Calculated properties

orthorhombic yttrium(III) fluoride in Pnma; rev-vdW-DF2; lattice parameter a: 6.362 Å; lattice parameter b: 6.886 Å; lattice parameter c: 4.410 Å [measured: a = 6.353, b = 6.85, c = 4.393 Å (diffraction, on the paper's own axes)]
Ba3ThSe7 in Imm2; HSE; lattice parameter a: 5.839 Å; lattice parameter b: 12.540 Å; lattice parameter c: 9.600 Å
La2O2(SO4) (lanthanum oxysulphate) in C2/c; vdW-DF2; computed Eg: 4.38 eV [measured: band gap 5.3 eV (monoclinic)]
B1 potassium hydride; MS2; formation enthalpy: -0.30 eV atom⁻¹ [measured: formation enthalpy -57.7 kJ/mol (powder, tabulated standard enthalpy of formation)]